DFT results

* KCrO2 in C2/m: SevenNet-0 (machine-learned potential) cell volume per atom 13 Å3/atom [experiment: KCrO2 (R-3m): volume = 11.97 Å³/atom (diffraction)]
* orthorhombic HfSnO₄ in Pmn2₁, under 2 GPa: DFT (PBE) cell volume per atom 13 Å3/atom
* 4H-silicon carbide, uniaxial strain ∥ [0001]: -3%: GFN1-xTB (tight binding) cell volume per atom 11 Å3/atom [experiment: unstrained SiC (R3m): volume = 10.36 Å³/atom (diffraction)]
* tetragonal GeGa₂Te₄ in I4̄m2: PET-MAD-S 1.6 (machine-learned potential) cell volume per atom 28 Å3/atom
* tetragonal indium bismuthide in P4/nmm: DFT-LDA cell volume per atom 28 Å3/atom [experiment: volume = 29.88 Å³/atom (diffraction)]
* trigonal BaMg₂Bi₂ in P3̄m1: DFT (PBEsol) cell volume per atom 33 Å3/atom [experiment: volume = 33.63 Å³/atom (diffraction)]
* monoclinic Mo₅Ag in P2/m, uniaxial strain ∥ [001]: -2%: MACE-MPA-0 (machine-learned potential) cell volume per atom 16 Å3/atom
* ZnMn2S4 in Fd-3m: DFT (PBE) (remark: doubtful) cell volume per atom 19 Å3/atom
* trigonal GeBi₃SbSe₇ in P3m1: optB88-vdW cell volume per atom 28 Å3/atom
* trigonal magnesium orthogermanate in P3̄m1, uniaxial strain ∥ [112̄0]: +1.6%: PET-MAD-S 1.6+D3(BJ) (machine-learned potential) cell volume per atom 11 Å3/atom [experiment: unstrained Mg2GeO4 (Fd-3m): volume = 10.01 Å³/atom (diffraction)]
* platinum: r²SCAN+rVV10 cell volume per atom 15 Å3/atom [experiment: volume = 15.08 Å³/atom (diffraction)]
* rhombohedral NaLiTaNbO₆ in R3, (112̄0) in-plane biaxial strain of -3%: DFT (PBE) cell volume per atom 11 Å3/atom
* Ge3N4 in I-43d: DFT (PBE) cell volume per atom 12 Å3/atom
* MoRuSiGe in Pmm2: PET-OMat-S (machine-learned potential) cell volume per atom 14 Å3/atom
* orthorhombic TaVO₅ in Pmn2₁: r²SCAN+D3(BJ) cell volume per atom 13 Å3/atom [experiment: TaVO5 (Pnma): volume = 16.19 Å³/atom (diffraction)]
* Zr2CO in R-3m: DFT (PBE) cell volume per atom 13 Å3/atom
* In4Ga3N7 in R3m: PET-OMat-S (machine-learned potential) cell volume per atom 14 Å3/atom
* rhombohedral Cu₃Zn₂ in R3̄m, (0001) in-plane biaxial strain of +1.5%: PET-OMAD-S (machine-learned potential) cell volume per atom 12 Å3/atom
* trigonal Ag₂Al₃ in P3̄m1, uniaxial strain ∥ [0001]: -3%: r2SCAN meta-GGA cell volume per atom 17 Å3/atom
* LaLuAl2O6 in I-42m, +2% biaxial strain in the (001) plane: SevenNet-l3i5 (machine-learned potential) cell volume per atom 11 Å3/atom
* trigonal Cd₆SSe₄Te in P3m1: MACE-MPA-0 (machine-learned potential) cell volume per atom 31 Å3/atom
* rhombohedral ordered Ta₀.₅Nb₀.₅Co₂ in R3̄m, uniaxial strain ∥ [11̄00]: -1%: PET-OMat-S (machine-learned potential) cell volume per atom 13 Å3/atom
* tetragonal CoPtFe in I4mm: DFT (PBE) cell volume per atom 13 Å3/atom
* tetragonal HfZr₂N₃ in I4/mmm, uniaxial strain ∥ [001]: -0.8%: DFT (PBEsol) cell volume per atom 12 Å3/atom